DFT results

Task: estimate the PBE result for lithiophilite (MnLiPO4) (-2.4% isotropic strain within the (001) plane).
Answer: volume 10.7 Å³/atom
As measured, unstrained MnLiPO4 (Pnma) has a volume of 10.81 Å³/atom (diffraction).

Task: estimate the SevenNet-0 (machine-learned potential) result for Zr2SnSrO6 (P4/mmm, No. 123).
Answer: volume 14.7 Å³/atom

Q: What does r²SCAN give for Al2NiRh (P4/mmm, No. 123)?
A: The volume is 12.5 Å³/atom.

Q: What does SevenNet-l3i5+D3(BJ) (machine-learned potential) give for NiAs-type BaO (uniaxial [1-100] strain of -1.6%)?
A: The volume is 20.9 Å³/atom.

Task: estimate the PBE result for Ti2NbHfSi4 (Pmmm, No. 47) (at 2 gigapascals).
Answer: volume 15.5 Å³/atom

Task: estimate the PBE result for ordered GaSb0.5As0.5 (P-4m2, No. 115).
Answer: volume 26.8 Å³/atom

Task: estimate the PET-MAD-S 1.6 (machine-learned potential) result for ordered Hg0.25Mg0.75S (Pm, No. 6) (at 4.5 gigapascals).
Answer: volume 22.0 Å³/atom

Task: estimate the PBEsol+D3 result for MgZn3O4 (P3m1) (-0.5% biaxial strain in the (0001) plane).
Answer: volume 11.6 Å³/atom

Q: What does MEAM (force field) give for Ni6CoMn (P4/mmm, No. 123) (-1.6% isotropic strain within the (001) plane)?
A: The volume is 11.0 Å³/atom.

Task: estimate the SevenNet-0 (machine-learned potential) result for Nb4CO3 (Pmmm, No. 47).
Answer: volume 11.6 Å³/atom

Task: estimate the SevenNet-0 (machine-learned potential) result for HfNbO4 (R-3m).
Answer: volume 10.8 Å³/atom

Task: estimate the PBEsol result for CdZn3S4 (P-43m).
Answer: volume 20.5 Å³/atom